Calculated properties

| Formula | Symmetry | Case | Method | Average volume per atom [Å^3/atom] | experimental value |
|---|---|---|---|---|---|
| Li6O2ClBr | P4/mmm | +1.2% uniaxial strain parallel to [001] | PBEsol+D3(BJ) | 11.5 | - |
| SnSiO4 | I4_1/a | - | DFT-PBE | 10.1 | - |
| AlCoPtNi | Pmm2 | - | PET-OMat-S (machine-learned potential) | 12.7 | - |
| Ce2MnN2Cl2 | I4/mmm | +3% uniaxial strain parallel to [001] | MACE-MPA-0 (machine-learned potential) | 17.7 | - |
| 2H-lead diiodide | P-3m1 | (0001) in-plane biaxial strain of -1.5% | r2SCAN+D3(BJ) | 42.2 | unstrained PbI2 (P-3m1): volume = 41.79 Å³/atom (diffraction) |
| In2BSb3 | Imm2 | -2.4% uniaxial strain along [001] | DFT-r2SCAN | 28.5 | - |
| YAl2N3 | P3m1 | - | DFT-PBEsol | 12.7 | - |
| Al5P4As | I-4m2 | - | PET-OMAD-S (machine-learned potential) | 20.9 | - |
| InGaAl2As3Sb | P2_1 | under 4.5 GPa | PW91 | 25.0 | - |
| NaBiHf2O6 | R3 | under 4 GPa | DFT (LDA) | 12.5 | - |
| A15 V3Si | Pm-3n | - | MACE-MPA-0 (machine-learned potential) | 12.7 | volume = 13.30 Å³/atom (diffraction) |
| W2Mo2Ru3Rh | Pm | - | DFT-r2SCAN | 14.7 | - |
| ZrHfO4 | P-4m2 | under 12 GPa | DFT-r2SCAN | 10.5 | - |
| SrFeZrTiO6 | F-43m | - | DFT-PBE | 12.9 | - |
| Heusler LiAg2In | - | - | rSCAN | 17.8 | volume = 17.72 Å³/atom (diffraction) |
| β-MgPd3 | Pm-3m | - | PET-OMat-S (machine-learned potential) | 15.6 | - |
| TaNb2N3 | Immm | - | DFT-PBE | 10.8 | - |
| PdAuPb4 | I422 | (001) in-plane biaxial strain of +2.4% | PET-MAD-S 1.6 (machine-learned potential) | 25.5 | - |
| HfSSe | P3m1 | - | PBE+D3(BJ) | 22.9 | - |
| CuPt-ordered In2PAs | - | - | GFN1-xTB (tight binding) | 27.2 | - |
| nitratine (nitrate of soda) | R-3c | (0001) in-plane biaxial strain of +1.5% | PBE+D3(BJ) | 12.7 | unstrained NaNO3 (R-3c): volume = 12.48 Å³/atom (293 K, diffraction) |
| Ga2AlPAs2 | P3m1 | (11-20) in-plane biaxial strain of -0.75% | DFT (LDA) | 21.2 | - |
| MgCdSTe | R3m | (11-20) in-plane biaxial strain of -1% | DFT-PBE | 29.1 | - |
| body-centered cubic niobium metal | - | - | PW91 | 18.0 | volume = 18.56 Å³/atom (diffraction) |
| TiSnTaS6 | P3m1 | (0001) in-plane biaxial strain of +1% | PBE+D3(BJ) | 20.0 | - |
| AgIn3 | Cmmm | - | DFT-PBEsol | 22.7 | - |
| In2GaAlP4 | P3m1 | - | GFN1-xTB (tight binding) | 24.0 | - |
| HfZrS4 | Cmmm | - | PET-OMat-S (machine-learned potential) | 23.2 | - |
| Sr2ZrSnO6 | Pmm2 | - | MACE-MPA-0 (machine-learned potential) | 14.3 | - |
| FeRu | Pm-3m | (001) in-plane biaxial strain of +1% | DFT-PBEsol | 12.5 | - |
| orthorhombic lanthanum yttriate | Pnma | - | DFT-PBE | 15.5 | - |
| yttrium oxytelluride (Y2O2Te) | I4/mmm | - | MACE-MPA-0 (machine-learned potential) | 19.3 | - |